Simulation summary

As measured, Mn3Ge (Pm-3m) has an ordered moment of 0.87 μB (powder, for Mn, saturation magnetisation per Mn). When Cu3Au-type Mn3Ge is calculated with HSE06, the density of electronic states g(E) within roughly 0.4 eV on either side of the Fermi level is 0.678 states/eV per atom, the spin polarization ratio near the Fermi energy is -65.44 % and the maximum spin magnetic moment on a single atom is 3.918 μB.